DFT results

Compound & Space group & System & experiment & Functional & Remark & Result \\
\hline
Fr2TeCl6 & Fm-3m, #225 & under biaxial strain of +0.8% in the (110) plane & - & DFT-HSE06 & - & computed smallest direct gap 3.744 eV; median energy of the optical transitions 8.981 eV \\
BaCu2S2 & I4/mmm, #139 & -0.75% uniaxial deformation along [110] & unstrained BaCu2S2 (phase not stated): band gap 2.3 eV & AM05 & - & computed band gap 0.4 eV \\
Ti2SiGeO8 & I-4m2, #119 & - & - & DSH & - & computed smallest direct gap 5.320 eV \\
Sn3Zn3Se4Te2 & P3m1, #156 & - & - & DFT-PBEsol & - & volume 31 Å³/atom \\
Ru4CuNi & P3m1, #156 & - & - & DFT-PBEsol & - & volume 13 Å³/atom \\
Mg8Si3GeO16 & Pm & - & - & revTPSS & - & computed smallest direct gap 4.508 eV \\
Mg2ScCrO6 & C2/m, #12 & - & - & SevenNet-0 (machine-learned potential) & - & volume 11 Å³/atom \\
Ga2TeS & R3m, #160 & -1% uniaxial deformation along [1-100] & - & rev-vdW-DF2 & - & computed smallest direct gap 0.550 eV \\
hexagonal La2O2S & P-3m1, #164 & - & volume 19.70 Å³/atom (diffraction) & CHGNet 0.3.0 (machine-learned potential) & - & volume 20 Å³/atom \\
SrGe2I6 & C2/m & - & - & DFT-r2SCAN & doubtful & hole mass (harmonic mean over directions) 1.208 m_e \\
Ga6AlPSb6 & Imm2, #44 & - & - & DFT-HSE06 & - & computed band gap 0.9 eV \\
Ca2Ni3CuSiGe & P3m1, #156 & - & - & AM05 & - & energy of formation -0.5 eV/atom \\